Simulation summary

Formula, Symmetry, System, Method, Remark, Result, measured
InSb3Te6, Cm, -, PBE+D3(BJ), -, a-axis lattice constant 19.91 Å; b-axis lattice constant 4.270 Å; length of lattice vector c 7.330 Å; density 6.700 g/cm³; avg. NN distance rNN 2.991 Å; conventional-cell β 97.67 deg, -
Na2SeO4, Fddd, -, r²SCAN, -, a-axis lattice constant 6.085 Å; b-axis lattice constant 10.07 Å; length of lattice vector c 12.54 Å; density 3.267 g/cm³; avg. NN distance rNN 1.845 Å; closest atom–atom distance 1.656 Å, "a = 6.099, b = 10.163, c = 12.59 Å (diffraction, on the paper's own axes), density 3.213 g/cm³ (orthorhombic)"
Pd5AlI2, -, "Br_I defect in a sheet, 1 of 8 replaced", PBEsol, -, a-axis lattice constant 4.013 Å; height difference Δz between the highest and lowest atoms 7.167 Å; mean dopant-site bond length (CN = 4) 2.628 Å; relative variation of the area per atom -0.640 %, -
Au2Pb, I41/amd, at a (001) biaxial strain of -0.8%, PBEsol, -, a-axis lattice constant 5.574 Å; length of lattice vector c 8.039 Å, -
InZrCN, -, "slab cut parallel to the (110) plane, ≈9-Å-thick layer, indices in the ordered crystal's lattice basis", PBE, -, a-axis lattice constant 4.627 Å; b-axis lattice constant 4.948 Å; avg. NN distance rNN 2.212 Å; height difference Δz between the highest and lowest atoms 7.229 Å, -
HfZrTiN3, P3m1, "O_N defect (next to 3 Hf and 3 Ti), 1 of 12 replaced", PBEsol, -, a-axis lattice constant 3.141 Å; length of lattice vector c 7.641 Å; mean dopant-site bond length (CN = 6) 2.273 Å; ΔV_atom/V_atom 0.264 %, -
MgZnO2, P3m1, -, r²SCAN, -, a-axis lattice constant 3.261 Å; length of lattice vector c 5.135 Å; density 4.272 g/cm³; avg. NN distance rNN 1.972 Å; closest atom–atom distance 1.962 Å, -
HfZrSnSe6, P3m1, "Br_Se defect (site 1 of 6), 1 of 24 replaced", PBE+D3(BJ), -, a-axis lattice constant 3.770 Å; length of lattice vector c 18.25 Å; mean dopant-site bond length (CN = 3) 2.883 Å; ΔV_atom/V_atom 0.769 %, -
Na2Mg2SbAs, Pmma, -, PBEsol, -, a-axis lattice constant 6.373 Å; b-axis lattice constant 6.349 Å; length of lattice vector c 7.375 Å, -
TaMoS4, Pm, -, PBE+D3(BJ), -, a-axis lattice constant 5.610 Å; b-axis lattice constant 3.234 Å; length of lattice vector c 6.170 Å; density 6.314 g/cm³; avg. NN distance rNN 2.422 Å; Mo–neighbour distance averaged over the 6 closest atoms 2.418 Å, -
NiCo2SiGe, P-6m2, biaxially strained by +1.5% in the ordered crystal's own (0001) plane, PBE, -, a-axis lattice constant 3.846 Å; length of lattice vector c 4.938 Å, -
MoSeTe, Pm, -, PBE+D3(BJ), -, a-axis lattice constant 6.192 Å; b-axis lattice constant 3.335 Å; length of lattice vector c 13.20 Å; density 7.443 g/cm³; avg. NN distance rNN 2.603 Å; conventional-cell β 97.91 deg, -
PtNiGe, Pmmn, "Cu_Ni defect, with 25% copper", PBEsol, -, a-axis lattice constant 2.798 Å; b-axis lattice constant 3.754 Å; length of lattice vector c 7.898 Å; mean dopant-site bond length (CN = 13) 2.666 Å; ΔV_atom/V_atom 1.172 %, -
Ge6S3Se2Te, P3m1, -, PBEsol, -, a-axis lattice constant 3.885 Å; length of lattice vector c 19.41 Å, -
Ti2CuAl3, Cm, "Zn_Al defect (next to 4 Al, 2 Cu and 6 Ti), with 5.56% zinc", PBE, -, a-axis lattice constant 9.068 Å; b-axis lattice constant 3.850 Å; length of lattice vector c 5.631 Å; mean dopant-site bond length (CN = 12) 2.792 Å; ΔV_atom/V_atom -0.153 %, -
palladinite (PdO), -, -, PBEsol, -, a-axis lattice constant 3.034 Å; length of lattice vector c 5.341 Å; density 8.272 g/cm³; avg. NN distance rNN 2.021 Å; O–neighbour distance averaged over the 4 closest atoms 2.021 Å, "a = 3.036, c = 5.34 Å (tetragonal), density 8.31 g/cm³"
Co2HfSi2, I4/mmm, "Ni substituting for Co, 1 in 10", PBEsol, -, a-axis lattice constant 3.687 Å; length of lattice vector c 9.550 Å; mean dopant-site bond length (CN = 4) 2.236 Å; ΔV_atom/V_atom 0.179 %, -
Si3GeC2O4, C2, -, r2SCAN+D3(BJ), -, a-axis lattice constant 4.216 Å; b-axis lattice constant 12.13 Å; length of lattice vector c 4.216 Å; density 3.773 g/cm³; avg. NN distance rNN 1.716 Å; conventional-cell β 90.23 deg, -
SnGe6Si, P3m1, -, r²SCAN, -, a-axis lattice constant 4.061 Å; length of lattice vector c 13.37 Å, -
MgO, -, "slab cut parallel to the (110) plane, thickness t ≈ 10 Å", PBE, -, a-axis lattice constant 3.003 Å; b-axis lattice constant 4.247 Å; avg. NN distance rNN 2.065 Å; height difference Δz between the highest and lowest atoms 8.922 Å, -
Mn6FeCu, Pm-3, -, PBE, doubtful, a-axis lattice constant 4.423 Å, -
AuAgHg2, Pmm2, "Pd_Au defect, -1.5% biaxial strain in the (001) plane (indexed on the ordered cell), 25% Pd doping", PBEsol, -, a-axis lattice constant 3.012 Å; b-axis lattice constant 4.671 Å; length of lattice vector c 5.223 Å; mean dopant-site bond length (CN = 12) 2.939 Å; ΔV_atom/V_atom -1.710 %, -
Ag3In2BiO6, C2/m, -, PBEsol, -, a-axis lattice constant 5.876 Å; b-axis lattice constant 10.18 Å; length of lattice vector c 6.595 Å, -
InAl2As3, Imm2, "Se_As defect (next to 3 Al and 1 In), with 16.7% selenium", PBE, -, a-axis lattice constant 4.156 Å; b-axis lattice constant 12.67 Å; length of lattice vector c 5.903 Å; mean dopant-site bond length (CN = 4) 2.638 Å; ΔV_atom/V_atom 2.408 %, -